Calculated properties

r²SCAN run on MgW2Si2 (P4/mbm) finished: theoretical band gap = 0.00 eV
M05 run on Mg2Zn2S3Te (R3m), -0.75% biaxial strain in the (0001) plane finished: theoretical band gap = 2.17 eV
QSGW run on MgGeO3 (P21/m) finished: theoretical band gap = 7.53 eV; vs observed: MgGeO3 (Pbca): optical gap 5.68 eV (polycrystal, 295 K, diffuse reflectance)
r2SCAN+rVV10 run on LiSbS (P21/m) finished: theoretical band gap = 0.00 eV
r2SCAN+D4+SOC run on Ag3AsS4 (I-42m) finished: theoretical band gap = 0.76 eV
WC run on BeCd2O3 (Imm2), (001) biaxial strain, ε = -2.4% finished: theoretical band gap = 0.47 eV
LDA run on I (P2/c), +2% biaxial strain in the (001) plane, other dimensions held finished: theoretical band gap = 0.68 eV; vs observed: unstrained I (Cmce): band gap 1.3 eV
HSE run on Zn3Pt6CoNi2 (C2/m), on the lattice of Mg3Pt6CoNi2 finished: theoretical band gap = 0.00 eV
mTASK run on Ba2TiSnO6 (C2/m), fixed Ba2PbSnO6 cell finished: theoretical band gap = 3.02 eV
rVV10 run on HfMoS2Te2 (P-6m2) finished: theoretical band gap = 0.00 eV
HSE run on CdAl2Te4 (I422) finished: theoretical band gap = 0.00 eV
r²SCAN run on GeNb2GaSb2 (P-4m2) finished: theoretical band gap = 0.00 eV
r2SCAN+SOC run on Al2SbAs (P4/mmm), -1.2% uniaxial strain along [110] finished: theoretical band gap = 0.00 eV
vdW-DF-C09 run on ZrO2 (C2/m) finished: theoretical band gap = 3.90 eV; vs observed: ZrO2 (phase not stated): band gap 5.8 eV
HSE run on VMoSb4 (Cm) finished: theoretical band gap = 0.00 eV
PBE0-1/3 run on Hg3STe2 (P63mc) finished: theoretical band gap = 0.60 eV
HSE run on alpha-Zn2V2O7 (C2/c), +2% biaxial strain in the (001) plane finished: theoretical band gap = 4.11 eV
r2SCAN+SOC run on CoSi2 (Cmce) finished: theoretical band gap = 0.00 eV
GW (G0W0 from r2SCAN) run on InHgF3 (Pm-3m) finished: theoretical band gap = 3.57 eV
HSE run on ordered LiTa0.5Nb2.5O8 (P1) finished: theoretical band gap = 4.41 eV
HSE06+D3(BJ) run on BiAs3S2Te4 (R3m) finished: theoretical band gap = 0.55 eV
HSE run on ZrNi2Sb (P63/mmc) finished: theoretical band gap = 0.00 eV
AM05 run on Ca2IrPt3 (R-3m) finished: theoretical band gap = 0.00 eV
HSE run on MgS2 (Pnnm) finished: theoretical band gap = 3.10 eV
MS1 run on RbK4AuSb2 (R-3m) finished: theoretical band gap = 1.32 eV
TM run on TaPd6Al (P4/mmm) finished: theoretical band gap = 0.00 eV
HSE run on Sn2PbS2I2 (C2/m) finished: theoretical band gap = 1.94 eV
HISS run on InNi2Si2 (I4/mmm) finished: theoretical band gap = 0.00 eV
HSE run on HfW2N (Cmmm) finished: theoretical band gap = 0.00 eV
HSE run on CaLiZrIn (F-43m) finished: theoretical band gap = 0.00 eV
HSE run on Co2RhNi3Sc6 (Immm) finished: theoretical band gap = 0.00 eV
HSE run on Mg3TaNb2N6 (C2/m) finished: theoretical band gap = 0.00 eV